Computed values

When bixbyite In2O3 (Ia-3) is calculated with PET-OMat-S (machine-learned potential), the atomic volume is 13.6 Å^3/atom. In the lab, it shows a volume of 12.94 Å³/atom (diffraction).
When the vanadium fluoride VF2 (P4_2/mnm) (+1% equibiaxial strain in (001)) is calculated with LDA, the atomic volume is 11.7 Å^3/atom. In experiments on unstrained VF2 (P42/mnm), the volume is 12.44 Å³/atom (diffraction).
When ZrSiGe2 (Pmm2) is calculated with LDA, the atomic volume is 19.0 Å^3/atom.
When ordered W0.5Mo0.5O3 (P4mm) is calculated with GGA-PBEsol, the atomic volume is 13.9 Å^3/atom.
We ran PET-OMat-S (machine-learned potential) on the cobalt aluminum oxide CoAl2O4 (Fd-3m) (uniaxial strain ε = -1.2% along [110]) and found that its atomic volume is 9.7 Å^3/atom.
When the hafnium titanium niobium nitride HfTiNb2N4 (P2/m) (+1.5% equibiaxial strain in (001)) is calculated with GGA-PBEsol, the atomic volume is 10.6 Å^3/atom.
When the strontium vanadium manganese oxide Sr3VMnO8 (R3m) (+1% equibiaxial strain in (0001)) is calculated with GGA-PBEsol, the atomic volume is 13.9 Å^3/atom.
We ran GGA-PBEsol on ordered Hf0.25Zr0.75O2 (C2/m) (uniaxial strain ε = -1.5% along [010]) and found that its atomic volume is 12.6 Å^3/atom.
We ran GGA-PBEsol on the gallium arsenide GaAs (P6_3/mmc) and found that its atomic volume is 19.2 Å^3/atom. Experiment gives GaAs (F-43m) a volume of 22.59 Å³/atom (diffraction).
We ran PET-OMAD-S (machine-learned potential) on Nb3AsP2 (Cm) (+2.25% biaxial strain in the (001) plane) and found that its atomic volume is 16.5 Å^3/atom.
We ran GGA-PBE on InGa3N4 (Amm2) (-0.5% biaxial strain in the (010) plane) and found that its atomic volume is 12.7 Å^3/atom.
We ran MACE-MPA-0 (machine-learned potential) on the lanthanum aluminum gallium sulfide La2AlGaS6 (P4/mmm) and found that its atomic volume is 20.8 Å^3/atom.
When ScInN2 (P4/mmm) is calculated with GGA-PBE, the atomic volume is 12.5 Å^3/atom.
When Fe (Fm-3m) is calculated with GGA-PBEsol, the atomic volume is 9.9 Å^3/atom. As measured, it has a volume of 11.58 Å³/atom (diffraction).
When ZnSiN2 (R3m) is calculated with GGA-PBEsol, the atomic volume is 10.5 Å^3/atom.
When CuAu-ordered Al0.5Ga0.5As (P-4m2) is calculated with PET-OMAD-S+D3(BJ) (machine-learned potential), the atomic volume is 22.1 Å^3/atom.